DFT results

Formula; Symmetry; Functional; Remark; Volume per atom [Å³/atom]; expt.
CsCdAuS2; Cmme; vdW-DF-cx; -; 27.3; volume = 27.93 Å³/atom (diffraction)
willemite (zinc silicate); -; B3LYP; -; 12.8; volume = 12.52 Å³/atom (diffraction)
NaB15; Imma; LAK; -; 8.0; volume = 7.92 Å³/atom (diffraction)
gamma-silver(I) tungstate; Fd-3m; LDA; -; 13.5; -
orthorhombic bixbyite manganese sesquioxide; -; vdW-DF3-opt2; -; 10.3; volume = 10.43 Å³/atom (diffraction)
BiMn2O5; Pbam; BEEF-vdW; -; 12.1; volume = 11.59 Å³/atom (diffraction)
Ni2ZrAl; Fm-3m; BEEF-vdW; -; 14.5; -
rutile magnesium fluoride; P42/mnm; r2SCAN; -; 10.9; volume = 10.73 Å³/atom (diffraction)
Ba3MgSb2O9; P63/mmc; r2SCAN+D4; -; 14.2; volume = 14.21 Å³/atom (diffraction)
2MC-Sb5O7I; -; vdW-DF3-opt2; -; 18.9; volume = 19.20 Å³/atom (diffraction)
orthorhombic copper monotelluride; -; LAK; -; 25.5; volume = 21.37 Å³/atom (diffraction)
lead hexaferrite; P63/mmc; PBE+D3; D3 may have made this false; 10.5; volume = 10.44 Å³/atom (diffraction)